Simulation summary

According to MACE-MPA-0 (machine-learned potential), rhombohedral AuBiAsCl [R3m, rhombohedral] (remark: doubtful: it relaxed to a cell whose proportions differ from the given one's by over 8%; without LO-TO splitting) has a top optical phonon of 192 cm⁻¹.
According to MACE-MPA-0 (machine-learned potential), rhombohedral ordered Mg0.5Zn0.5O [R-3m, rhombohedral] (-1% axial strain in the [11-20] direction) (remark: without LO-TO splitting) has a top optical phonon of 546 cm⁻¹.
According to GGA-PBEsol, monoclinic HfZr2SiO8 [C2/m, monoclinic] (remark: without LO-TO splitting) has a top optical phonon of 809 cm⁻¹.
At the r²SCAN level, orthorhombic W3Re [Immm, orthorhombic] (+1.5% axial strain in the [001] direction) (remark: without LO-TO splitting) shows a top optical phonon of 201 cm⁻¹.
At the PET-OMAD-S (machine-learned potential) level, β-Pd3Mg [Pm-3m] (remark: without LO-TO splitting) shows a top optical phonon of 261 cm⁻¹.
At the GGA-PBE level, trigonal Sr2H3I [P-3m1, trigonal] (-1% axial strain in the [1-100] direction) (remark: without LO-TO splitting) shows a top optical phonon of 936 cm⁻¹.
According to DFT-LDA, a freestanding sheet of TlGaS2 (in-plane strain: +1%, biaxial) (remark: without LO-TO splitting) has a top optical phonon of 317 cm⁻¹.
According to DFT-LDA, rock-salt GaN (remark: without LO-TO splitting) has a top optical phonon of 261 cm⁻¹. In the lab, GaN (F-43m) shows a highest zone-centre phonon of 552 cm⁻¹.
According to EAM (force field), B2 NiAl [Pm-3m, cubic] ([001] axis strained by +3.6%, remaining dimensions unchanged) (remark: without LO-TO splitting) has a top optical phonon of 312 cm⁻¹.
According to PET-OMAD-S (machine-learned potential), rhombohedral perovskite KNbO3 ((0001) plane strained biaxially by -0.8%) (remark: without LO-TO splitting) has a top optical phonon of 561 cm⁻¹. Experimentally, unstrained KNbO3 (R3m) has a highest zone-centre phonon of 600 cm⁻¹ (A1(TO) frequency).
At the SevenNet-l3i5 (machine-learned potential) level, Fe3Co3Pd2Ni4 [Cm] (remark: without LO-TO splitting) shows a top optical phonon of 327 cm⁻¹.
At the EAM (force field) level, NiCuAl [I-4m2] (remark: doubtful; without LO-TO splitting) shows a top optical phonon of 260 cm⁻¹.
At the PET-OMat-S (machine-learned potential) level, TlInAsBr [Fmmm] (remark: without LO-TO splitting) shows a top optical phonon of 205 cm⁻¹.
At the revPBE+D3 level, trigonal Cd3SSeTe [P3m1, trigonal] (remark: without LO-TO splitting) shows a top optical phonon of 284 cm⁻¹.
At the PET-OMat-S+D3(BJ) (machine-learned potential) level, trigonal Se ((10-10) plane strained biaxially by +0.8%) (remark: without LO-TO splitting) shows a top optical phonon of 206 cm⁻¹. Experiment gives unstrained Se (P3221) a highest zone-centre phonon of 237 cm⁻¹ (Raman-active A1 mode).
At the PET-OMat-S (machine-learned potential) level, orthorhombic TaRuRhCo [Pmmm, orthorhombic] (remark: without LO-TO splitting) shows a top optical phonon of 221 cm⁻¹.
At the MACE-MPA-0 (machine-learned potential) level, tetragonal Na5CoSO2 [P4/mmm, tetragonal] ((001) plane strained biaxially by -0.5%) (remark: without LO-TO splitting) shows a top optical phonon of 654 cm⁻¹.
At the r2SCAN+D3(BJ) level, rhombohedral CdCl2 [R-3m, rhombohedral] ((0001) plane strained biaxially by -0.75%) (remark: without LO-TO splitting) shows a top optical phonon of 236 cm⁻¹.
According to PET-OMAD-S+D3(BJ) (machine-learned potential), orthorhombic ordered In0.5Ga0.5P0.5Sb0.5 [Pmm2, orthorhombic] (biaxially strained by -2.4% in the (001) plane, cell otherwise fixed) (remark: without LO-TO splitting) has a top optical phonon of 340 cm⁻¹.
At the SevenNet-0 (machine-learned potential) level, Ni3Sn2Sb2 [Cm] (remark: without LO-TO splitting) shows a top optical phonon of 195 cm⁻¹.
According to GFN1-xTB (tight binding), hexagonal MoSSe [P-6m2, hexagonal] ((0001) plane strained biaxially by +2%) (remark: doubtful: it relaxed to a cell whose proportions differ from the given one's by over 8%; without LO-TO splitting) has a top optical phonon of 377 cm⁻¹. In the lab, MoSSe (Janus 2H-type monolayer, P3m1) shows a highest zone-centre phonon of 441 cm⁻¹ (monolayer, 298 K, Raman).
At the GGA-PBE level, Pb4S3Se [R-3m] (-2.4% uniaxial strain along [0001], other dimensions held) (remark: without LO-TO splitting) shows a top optical phonon of 227 cm⁻¹.
At the PET-OMAD-S (machine-learned potential) level, TiTaRe2 [Pmmm] (remark: without LO-TO splitting) shows a top optical phonon of 315 cm⁻¹.
According to PET-OMAD-S (machine-learned potential), YBiGaN3 [P3m1] (remark: without LO-TO splitting) has a top optical phonon of 569 cm⁻¹.
According to r²SCAN, tetragonal ThBi2 [P4/nmm, tetragonal] (pressure: 1 GPa) (remark: without LO-TO splitting) has a top optical phonon of 114 cm⁻¹.
At the Tersoff (force field) level, wurtzite ZnO [P63mc] (+1.2% uniaxial strain along [0001]) (remark: without LO-TO splitting) shows a top optical phonon of 660 cm⁻¹. In experiments on unstrained ZnO (P63mc), the highest zone-centre phonon is 551.7 cm⁻¹ (single crystal, 10 K, inelastic neutron scattering).
At the PET-OMat-S (machine-learned potential) level, orthorhombic TaIrO4 [Pmmm, orthorhombic] (remark: without LO-TO splitting) shows a top optical phonon of 727 cm⁻¹.
At the MACE-MPA-0 (machine-learned potential) level, CuPt-ordered In0.5Ga0.5P [R3m, rhombohedral] (remark: without LO-TO splitting) shows a top optical phonon of 341 cm⁻¹. Measurements on In0.5Ga0.5P (alloy, F-43m) find a highest zone-centre phonon of 372 cm⁻¹ (infrared transmission).
At the optB86b-vdW level, In2TeSe [R3m] (remark: without LO-TO splitting) shows a top optical phonon of 204 cm⁻¹.
According to MACE-MPA-0 (machine-learned potential), tetragonal Sr3Ti2ZrO9 [P4/mmm, tetragonal] (remark: without LO-TO splitting) has a top optical phonon of 801 cm⁻¹.
According to PET-MAD-S 1.6 (machine-learned potential), Pd2CuSn [P21/m] (remark: without LO-TO splitting) has a top optical phonon of 207 cm⁻¹.
According to GGA-PBE, tetragonal RbKHgO2 [I4mm, tetragonal] (-2.4% axial strain in the [001] direction) (remark: without LO-TO splitting) has a top optical phonon of 608 cm⁻¹.